- SrBaHf₂O₆ (P4/mmm, #123), biaxially strained by -0.8% in the (110) plane: GGA-PBE (remark: without LO-TO splitting) highest Γ-point phonon frequency 778 cm⁻¹
- CsAu₃Se₂ (P3̄m1, #164), biaxially strained by -1.5% in the (101̄0) plane: GGA-PBEsol (remark: without LO-TO splitting) highest Γ-point phonon frequency 245 cm⁻¹
- Zn2STe (R3m), +2.25% uniaxial strain along [0001]: GGA-PBE (remark: without LO-TO splitting) highest Γ-point phonon frequency 270 cm⁻¹
- ZrS₂ (Fm3̄m, #225): GGA-PBE (remark: without LO-TO splitting) highest Γ-point phonon frequency 257 cm⁻¹ [experiment: ZrS2 (P-3m1): highest zone-centre phonon = 335 cm⁻¹ (Raman at room temperature)]
- 4H-SiC (P63mc), +0.75% biaxial strain in the (0001) plane: PET-OMat-S (machine-learned potential) (remark: without LO-TO splitting) highest Γ-point phonon frequency 892 cm⁻¹ [experiment: unstrained SiC (3-layer polytype, F-43m): highest zone-centre phonon = 795 cm⁻¹ (Raman)]
- Na₃As (Fm3̄m, #225), -1.5% [110] uniaxial strain, lateral dimensions fixed: SevenNet-0+D3(BJ) (machine-learned potential) (remark: without LO-TO splitting) highest Γ-point phonon frequency 192 cm⁻¹
- ThGeO4 (I41/amd), -1% uniaxial strain along [100]: GGA-PBEsol (remark: without LO-TO splitting) highest Γ-point phonon frequency 811 cm⁻¹
- WVO₄ (P2₁/c, #14): PET-OMat-S (machine-learned potential) (remark: without LO-TO splitting) highest Γ-point phonon frequency 899 cm⁻¹